{"formula": "half-Heusler SnNiHf", "sg": "F-43m, #216", "xc": "r2SCAN+D3", "isotropic shear modulus [GPa]": 89.3, "aggregate Young's modulus [GPa]": 222, "effective isotropic Poisson ratio": 0.241, "elastic tensor component C11 [GPa]": 274, "elastic tensor component C12 [GPa]": 76.8, "elastic tensor component C13 [GPa]": 76.8, "measured": "shear modulus 65.9 GPa (half-Heusler, isotropic polycrystal, printed as c44, RUS), Young's modulus 161.1 GPa (half-Heusler, polycrystal, RUS), Poisson's ratio 0.223 (half-Heusler, polycrystal, hot-pressed)"}
{"formula": "green phase CuEr2BaO5", "xc": "revPBE", "average volume per atom [Å^3/atom]": 14.0, "measured": "volume 13.40 Å³/atom (diffraction)"}
{"formula": "rock-salt LaSe", "xc": "optB88-vdW", "E_f [eV atom⁻¹]": -2.06, "measured": "formation enthalpy -398.5 kJ/mol (298.15 K, derived from measured atomisation enthalpy, Knudsen effusion mass spectrometry)"}
{"formula": "Tl2TeBr6", "sg": "P4/mnc", "case": "on the r2SCAN+rVV10 structure", "xc": "r2SCAN0", "calculated min. direct gap [eV]": 3.62, "measured": "optical gap 2.06 eV (optical)"}
{"formula": "cubic perovskite CaCsCl3", "sg": "Pm-3m, #221", "case": "after r2SCAN+rVV10 structural relaxation", "xc": "G₀W₀@HSE06", "calculated min. direct gap [eV]": 8.96}
{"formula": "double perovskite TiMgLa2O6", "case": "at the r²SCAN equilibrium geometry", "xc": "DFT-HSE06", "calculated E_gap [eV]": 4.93}
{"formula": "fluorite TbO2", "sg": "Fm-3m, #225", "case": "explicit 4f valence electrons", "xc": "RPBE", "remark": "in its own antiferromagnetic order", "magnetization M [Bohr magnetons per atom]": 0.00}
{"formula": "orthorhombic Ga2EuSe4", "sg": "Fddd, #70", "xc": "r2SCAN0", "site-resolved spin magnetic moment of Eu [μ_B]": 6.97}
{"formula": "CsInCl3", "sg": "I4/m", "xc": "DFT-r2SCAN", "cohesion energy [eV atom⁻¹]": 3.13}
{"formula": "orthorhombic Sn2SrSe4", "sg": "Fdd2, #43", "xc": "RPBE", "remark": "it relaxed far from the starting structure", "a-axis lattice constant [Å]": 22.328, "b-axis length [Å]": 21.982, "lattice parameter c [Å]": 15.965, "measured": "a = 21.892, b = 21.893, c = 13.547 Å (293 K, diffraction, on the paper's own axes)"}
{"formula": "tetragonal Rh2GdSi2", "sg": "I4/mmm, #139", "xc": "vdW-DF-cx", "E_f [eV atom⁻¹]": -1.13}
{"formula": "cubic Sc2CdS4", "sg": "Fd-3m, #227", "case": "at the r²SCAN equilibrium geometry", "xc": "G₀W₀@r2SCAN", "calculated min. direct gap [eV]": 2.46, "measured": "band gap 2.3 eV (spinel)"}
{"formula": "monoclinic In2Na2GeS6", "sg": "Cc, #9", "xc": "DFT-HSE06", "calculated min. direct gap [eV]": 3.43, "measured": "band gap 3.17 eV (powder, 298 K, UV-vis diffuse reflectance)"}
{"formula": "filled skutterudite CeFe4P12", "sg": "Im-3", "xc": "PBE+U", "elastic tensor component C33 [GPa]": 339, "elastic tensor component C44 [GPa]": 124, "elastic tensor component C66 [GPa]": 124}
{"formula": "sodalite-type WAl6Ca4O16", "sg": "I-43m, #217", "xc": "PBE+D3", "remark": "D3 may have made this false", "average volume per atom [Å^3/atom]": 15.3, "measured": "volume 14.85 Å³/atom (diffraction)"}
{"formula": "ThMn12-type Be12Ti", "xc": "vdW-DF3-opt2", "elastic tensor component C33 [GPa]": 304, "elastic tensor component C44 [GPa]": 127, "elastic tensor component C66 [GPa]": 117}
{"formula": "sillenite-type Bi12GeO20", "xc": "HSE06+D3", "calculated min. direct gap [eV]": 3.98}
{"formula": "monoclinic CoPS3", "sg": "C2/m, #12", "xc": "revTPSS", "remark": "it relaxed far from the starting structure; in its own antiferromagnetic order", "magnetization M [Bohr magnetons per atom]": 0.00}
{"formula": "hexagonal W5B21", "sg": "P63/m, #176", "xc": "DFT-r2SCAN", "cohesion energy [eV atom⁻¹]": 6.76}
{"formula": "orthorhombic BaBr2", "sg": "Pnma, #62", "xc": "revPBE", "E_f [eV atom⁻¹]": -2.21, "measured": "formation enthalpy -757.2 kJ/mol (quoted from a thermochemical compilation)"}
{"formula": "Ge", "xc": "DFT-HSE06", "Debye temperature θD [K]": 378, "measured": "Debye temperature 362 K (below 4 K)"}
{"formula": "marcasite FeTe2", "sg": "Pnnm, #58", "xc": "DFT-HSE06", "a-axis lattice constant [Å]": 5.226, "b-axis length [Å]": 6.259, "lattice parameter c [Å]": 3.889, "measured": "a = 5.26 Å (ε, oP6, on the paper's own axes)"}
{"formula": "Heusler Mn2VAl", "sg": "Fm-3m", "xc": "PBE+D3", "average volume per atom [Å^3/atom]": 11.9}
{"formula": "rock-salt NbC", "xc": "r2SCAN+D3", "elastic tensor component C33 [GPa]": 704, "elastic tensor component C44 [GPa]": 185, "elastic tensor component C66 [GPa]": 185, "measured": "C44 150 GPa (rock salt, single crystal)"}